Computed values

Task: estimate the LDA result for cubic ZrO2 (Fm-3m).
Answer: average electron effective mass 0.73 m_e

Task: estimate the LDA result for FeMg2MnO6 (P4/mmm, no. 123) (remark: doubtful: it includes the strain energy of another functional's geometry).
Answer: formation energy -1.98 eV/atom

Q: What does PET-MAD-S 1.6 (machine-learned potential) give for spinel LiTi2O4 (Fd-3m) (+4.5% biaxial strain in the (001) plane)?
A: The mean atomic volume is 10.9 Å^3/atom.
In experiments on unstrained LiTi2O4 (Fd-3m), the volume is 10.55 Å³/atom (diffraction).

Q: What does HSE06 give for ordered Cd0.5Zn0.5P2 (F222, no. 22)?
A: The theoretical direct band gap is 2.396 eV.

Q: What does PBE give for cubic K2O3Sn2?
A: The theoretical direct band gap is 1.183 eV.

Q: What does HSE06@PBE give for rock-salt MgO (biaxially strained by +2.4% in the (111) plane, cell otherwise fixed)?
A: The theoretical direct band gap is 5.656 eV.
Measurements on unstrained MgO (Fm-3m) find a band gap of 7.67 eV (ground-state structure, not zinc-blende; at Γ).

Task: estimate the PBE result for CHf2N (Pmmn, no. 59) (under biaxial strain of -0.8% in the (100) plane).
Answer: electronic density of states near the Fermi level (within about 0.2 eV) 0.192 states/eV per atom, strain energy 3.053 meV atom⁻¹ and mean biaxial stress (tension positive) -4.719 GPa

Task: estimate the SevenNet-0+D3(BJ) (machine-learned potential) result for C7Si6Sn (R3m, no. 160).
Answer: frequency of the lowest Γ-point optical mode (negative values denote imaginary frequencies) 76.61 cm⁻¹

Task: estimate the GLLB-SC result for BaSrTiSnO6 (Pmmm) (at 2.5 GPa).
Answer: average electron effective mass 0.45 m_e

Task: estimate the PBE result for HfO2 (C2/m, no. 12).
Answer: average Hf-site bond length (first coordination sphere) 2.085 angstrom

Q: What does Tersoff (force field) give for hexagonal-diamond Ge (P63/mmc, no. 194) (under uniaxial strain of -0.75% in the [11-20] direction)?
A: The mean atomic volume is 22.5 Å^3/atom.
In experiments on unstrained Ge (Fd-3m), the volume is 22.63 Å³/atom (298 K, diffraction).

Task: estimate the LAK result for NbMo2CrN4 (P2/m) (+3% biaxial strain in the (100) plane) (remark: doubtful).
Answer: magnetization M 0.18 μB per atom

Task: estimate the PBEsol result for AlGaInO6Sc (R3, no. 146) (under biaxial strain of +1.5% in the (0001) plane).
Answer: out-of-plane strain normal to (0001) -1.252 %

Task: estimate the r2SCAN result for ordered Ge0.5Si0.5O2 (P21/c, no. 14).
Answer: theoretical energy band gap 3.90 eV

Task: estimate the WC result for cubic perovskite O3PbZr.
Answer: theoretical energy band gap 2.32 eV

Task: estimate the HSEsol result for BaSrZr2O6 (P4/mmm).
Answer: theoretical direct band gap 4.802 eV

Q: What does PBEsol give for CdZn3S4 (Pm)?
A: The average S-site bond length (4 nearest neighbors) is 2.372 angstrom.

Q: What does PBE give for InPb (Pm-3m) (on the lattice of LiPb)?
A: The mean nearest-neighbor separation is 3.090 angstrom and the average In-site bond length (8 nearest neighbors) is 3.090 angstrom.

Task: estimate the MACE-MPA-0 (machine-learned potential) result for InMo2Te8Zr2 (Imm2, no. 44).
Answer: frequency of the lowest Γ-point optical mode (negative values denote imaginary frequencies) 39.76 cm⁻¹

Q: What does MACE-MPA-0+D3(BJ) (machine-learned potential) give for ordered HfSn0.5Si0.5O4 (I-4m2, no. 119) (under biaxial strain of +3% in the (100) plane)?
A: The mean atomic volume is 12.5 Å^3/atom.

Task: estimate the PBE result for O5VW (Cc, no. 9).
Answer: magnetization M 0.14 μB per atom

Q: What does PET-OMat-S+D3(BJ) (machine-learned potential) give for Br4Cl2LaSc (Pm, no. 6) (under uniaxial strain of +1.5% in the [001] direction)?
A: The mean atomic volume is 28.8 Å^3/atom.

Q: What does r2SCAN give for SrCl2 (Pnnm) (remark: without LO-TO splitting)?
A: The highest phonon wavenumber at q = 0 (without LO–TO splitting) is 230 cm⁻¹.

Q: What does PBEsol give for CGe5Si5Sn (Pm, no. 6)?
A: The electronic density of states near the Fermi level (within about 0.4 eV) is 0.123 states/eV per atom.

Task: estimate the PBEsol result for CuIrTi2 (P4/mmm, no. 123).
Answer: electronic density of states near the Fermi level (within about 0.2 eV) 0.910 states/eV per atom and mean Fermi speed 2.092 10⁵ m/s

Q: What does PET-OMAD-S (machine-learned potential) give for ordered Ta0.5Nb0.5Fe2In (R-3m, no. 166) (under biaxial strain of +2.4% in the (0001) plane)?
A: The strain energy is 18.23 meV atom⁻¹ and the mean biaxial stress (tension positive) is 8.523 GPa.

Q: What does PBEsol give for AgGaSeTe (Cm, no. 8) (-2.4% axial strain along [001] at fixed cross-section)?
A: The electronic density of states near the Fermi level (within about 0.2 eV) is 0.419 states/eV per atom, the mean Fermi speed is 7.026 10⁵ m/s, the strain energy is 3.273 meV atom⁻¹ and the uniaxial tensile stress (negative in compression) is -1.755 GPa.

Q: What does MACE-MPA-0+D3(BJ) (machine-learned potential) give for Ba2ZrSnO6 (P4/mmm)?
A: The elastic stiffness c44 is 78.58 GPa, the Poisson's ratio (Hill) is 0.256, the longitudinal sound speed in the polycrystalline material is 6.328 km/s, the aggregate shear-wave velocity V_S is 3.626 km/s and the θ_D^el is 488.6 K.

Q: What does r2SCAN give for cinnabar-type CdTe?
A: The mean atomic volume is 31.5 Å^3/atom.
Measurements on CdTe (F-43m) find a volume of 34.01 Å³/atom (diffraction).

Task: estimate the PBEsol result for BaO6PbSn2 (Pmm2, no. 25) (under biaxial strain of -1% in the (100) plane).
Answer: theoretical energy band gap 0.66 eV

Q: What does PBE0 give for Mg2O8Zr3 (P63mc, no. 186)?
A: The theoretical direct band gap is 6.508 eV.

Task: estimate the PBE result for ordered ZrSn0.5Si0.5O4 (I-4m2, no. 119) (under biaxial strain of +2% in the (001) plane).
Answer: mean atomic volume 12.8 Å^3/atom